Calculations on HfTaNbC3 (010) (space group No. 44) (film thickness 11.2 Å) with PBEsol yield a work function Φ of 3.50 eV.

With LDA, we obtain for Mg2PtSi (10-10) (space group No. 194) (film thickness 7.4 Å) a work function Φ of 3.84 eV.

With PBE, we obtain for HfZrN2 (010) (space group No. 12) (film thickness 4.8 Å) a work function Φ of 3.71 eV.

With PBE, we obtain for HfTiN2 (110) (space group No. 123) (film thickness 4.4 Å) a work function Φ of 2.47 eV.

With PBEsol, we obtain for a slab model of the (110) surface of Li (approx. thickness 11 Å, Cd instead of the outermost Li) a work function Φ of 3.93 eV.

Calculations on TiMoFe2 (110) (space group No. 123) (film thickness 8.3 Å) with PBE yield a work function Φ of 4.42 eV.

With LDA, we obtain for Ni2GeSi (010) (space group No. 11) (film thickness 8.4 Å) a work function Φ of 4.74 eV.

Calculations on NiCu2 (100) (space group No. 12) (film thickness 7.6 Å) with PBE yield a work function Φ of 4.36 eV.

Calculations on Zr4AgCu (100) (space group No. 12) (film thickness 17.1 Å) with PBEsol yield a work function Φ of 3.86 eV.

Calculations on PtNiCuAl2 (11-20) (space group No. 156) (film thickness 8.1 Å) with PBEsol yield a work function Φ of 4.75 eV.

In the lab, SrAl4 (body-centred tetragonal, I4/mmm) shows a work function of 3.05 eV (film, (001) face, UPS secondary electron cutoff). Calculations on the (100) surface of SrAl4 (space group I4/mmm) (11.0 Å film) with r2SCAN yield a work function Φ of 3.69 eV.

Calculations on FeCoNi2 (110) (space group No. 47) (film thickness 6.0 Å) with PBE yield a work function Φ of 5.05 eV.

Calculations on W4Cr (0001) (space group No. 166) (film thickness 13.5 Å) with PBE yield a work function Φ of 4.17 eV.

With PBEsol, we obtain for LiFeO2 (11-20) (space group No. 166) (film thickness 8.4 Å) a work function Φ of 4.31 eV.

With AM05, we obtain for a (001) film of CuAuSn (about 13 Å thick) a work function Φ of 4.38 eV.

With AM05, we obtain for the point defect P_Te (3-fold site) in a sheet of Sb2Te3 (16.7% P-doped) (remark: doubtful) a work function Φ of 4.97 eV.

With LDA, we obtain for W4Mo3 (101) (space group No. 139) (film thickness 9.3 Å) a work function Φ of 3.75 eV.

Calculations on W2Co2CSe (100) (space group No. 31) (film thickness 5.7 Å) with PBEsol yield a work function Φ of 4.69 eV.

With PBE, we obtain for TaSi (0001) (space group No. 194) (film thickness 4.9 Å) a work function Φ of 5.00 eV.

Calculations on C16 Zr2Ni (101) (film thickness 8.0 Å) with r2SCAN yield a work function Φ of 3.48 eV.

Calculations on ZrCS (010) (space group No. 12) (film thickness 3.6 Å) with PBE yield a work function Φ of 4.70 eV.

Calculations on a slab model of the (11-20) surface of CoNiSi4 (~9 Å slab cut parallel to the {110} planes of the cubic parent structure) with PBEsol yield a work function Φ of 5.04 eV.

With PBEsol, we obtain for W3GeSi5 (010) (space group No. 42) (film thickness 20.5 Å) a work function Φ of 4.41 eV.

With PBE, we obtain for Sc2Ni2Sn (100) (space group No. 127) (film thickness 3.6 Å) a work function Φ of 3.29 eV.